DFT results

## ZrHf₂S₅Te (P3m1), ε_biax = +2.4% in the (0001) plane
vdW-DF results
remark: doubtful
electronic density of states near the Fermi level (within about 0.2 eV): 0.126 states/eV per atom

## ScLa₃Ge₃ (P6̄m2)
DFT-PBE results
cell volume per atom: 29 Å3/atom

## W₄Se₇Te (P3m1), ε_biax = +2% in the (0001) plane
PBE+D3(BJ) results
energy relative to the unstrained structure: 10.75 meV per atom
average in-plane stress (tensile positive): 4.148 GPa

## GaLaO₃ (Imma)
SevenNet-l3i5 (machine-learned potential) results
cell volume per atom: 12 Å3/atom
measured: GaLaO3 (Pnma): volume = 11.74 Å³/atom (diffraction)

## Ti₂CaBaO₆ (P4/mmm), -0.5% uniaxial strain parallel to [110]
rigid-ion Morse (force field) results
cell volume per atom: 12 Å3/atom

## NiCuAg₄Ge₂ (Pmm2), at the lattice parameters of Ag₄CuNiSn₂
DFT-PBE results
mean nearest-neighbor separation: 2.760 Å
average nearest-neighbor distance at the 12-coordinate Ge site: 2.915 Å

## hcp Co (P63/mmc), at 20 GPa
DFT-PBEsol results
lowest Γ-point phonon frequency excluding acoustic modes (imaginary reported as negative): 184.6 1/cm

## MoHfN₂ (P3̄m1), ε_biax = +1.6% in the (112̄0) plane
DFT-r2SCAN results
out-of-plane strain normal to (112̄0): -1.115 %

## hexagonal BN, ε_biax = -0.5% in the (0001) plane
optB88-vdW results
energy relative to the unstrained structure: 1.503 meV per atom
average in-plane stress (tensile positive): -5.398 GPa

## Ga2TeSe (P-6m2), P-6m2 order with 5% unlike pairs
PBE+D4 results
remark: doubtful: it includes the strain energy of another functional's geometry
formation energy per atom: -0.4 eV/atom

## CuSbF₄ (Cmmm), at 2 GPa
DFT-PBEsol results
remark: doubtful
electronic density of states near the Fermi level (within about 0.2 eV): 0.439 states/eV per atom

## AlInSb₂ (P3m1)
DFT (LDA) results
lowest Γ-point phonon frequency excluding acoustic modes (imaginary reported as negative): 37.38 1/cm